Calculated properties

Compound & Space group & experiment & Theory & Mean atomic volume [Å3/atom] \\
\hline
Fe$_6$Ge$_4$Sc & R$\bar{3}$m & - & r2SCAN & 13.6 \\
LiSiO & P-3m1 & - & r2SCAN+rVV10 & 12.7 \\
Cl$_3$Ga & C2/m & volume 29.31 Å³/atom (diffraction) & rev-vdW-DF2 & 29.1 \\
N2S3Br2 & P21 & - & r2SCAN+D4 & 23.6 \\
BaCd$_2$P$_2$ & P$\bar{3}$m1 & - & r2SCAN & 25.8 \\
EuW2B6 & Immm & - & PBE & 10.6 \\
SrPd2P2 & I4/mmm & volume 17.48 Å³/atom (diffraction) & r2SCAN & 17.6 \\
CdF$_6$Fr$_2$Ni & Fm$\bar{3}$m & - & r2SCAN+U & 16.7 \\